Calculations on Ga2SeTe (space group P3m1, #156) (under uniaxial strain of -1.6% in the [11-20] direction) with HSE06@PBE yield a computed smallest direct gap of 0.810 eV. Experimentally, GaTe0.5Se0.5 (alloy, monoclinic, C2/m) has a band gap of 1.8 eV (nanostructure, photoluminescence). With DFT (LDA), we obtain for ZnCo2Ge (space group Fm-3m) a lowest optical phonon at the zone centre (negative if imaginary) of 199.4 cm⁻¹. With DFT-PBE, we obtain for WCrO6 (space group P4/nmm) a density of states within about 0.4 eV of the Fermi level of 0.126 states/eV per atom. With DFT-PBE, we obtain for Bi2MgS6Ti (space group R3, #146) a computed smallest direct gap of 0.936 eV. Calculations on Al2CoNi (space group P2/m, #10) with MEAM (force field) yield a bulk modulus of 160 GPa. With DFT-PBEsol, we obtain for La2MgO4 (space group I4/mmm, #139) ([110]–[001] shear strain: +1.5%) (remark: doubtful) a hole mass (harmonic mean over directions) of 1.719 m_e. Calculations on rhombohedral perovskite CsGeI3 with PBEsol+D3(BJ) (remark: doubtful: this method may have relaxed the cell to another structure than the given one) yield a volume of 37.8 Å³/atom. Experimentally, CsGeI3 (R3m) has a volume of 42.79 Å³/atom (293 K, diffraction). Calculations on GaIn3Se2Te2 (space group P3m1, #156) with r2SCAN+D4 yield a computed smallest direct gap of 0.187 eV. Calculations on Li5O5Sb (space group C2/m, #12) with DFT-PBEsol yield a volume of 9.7 Å³/atom. When it is measured, the volume is 9.64 Å³/atom (diffraction). With HSE06@PBE, we obtain for Mg3SeTe2 (space group P3m1, #156) a computed band gap of 2.67 eV. Calculations on α-CTa2 (space group P-3m1, #164) ((0001) biaxial strain, ε = +2.4%) with PET-MAD-S 1.6 (machine-learned potential) yield an energy relative to the unstrained cell of 24.01 meV/atom and a mean in-plane stress, positive in tension of 11.52 GPa. Calculations on FeS8Ta4 (space group F-43m, #216) with DFT-PBEsol yield a density of 7.168 g/cm³, a mean distance to the nearest neighbour of 2.354 Å, a lattice constant a of 9.865 Å and a mean distance from the Ta site to its 6 nearest neighbours of 2.498 Å. Calculations on an ultrathin sheet of O2PbSn with DFT-PBEsol yield an ionization energy of 4.43 eV. With BLYP, we obtain for CdS2Zn (space group P3m1, #156) a lowest optical phonon at the zone centre (negative if imaginary) of 50.19 cm⁻¹. With DFT-PBE, we obtain for Ga3PSb2 (space group I-4m2, #119) a density of 5.006 g/cm³, a mean distance to the nearest neighbour of 2.563 Å, a lattice constant a of 4.232 Å, a lattice constant c of 17.92 Å and a mean distance from the Ga site to its 4 nearest neighbours of 2.592 Å. Calculations on Ba2FeMnO6 (space group P4/mmm, #123) with DFT-PBEsol yield a density of states within about 0.2 eV of the Fermi level of 0.333 states/eV per atom, a spin polarisation near the Fermi level of 59.64 % and a largest spin moment on one atom of 2.807 μB.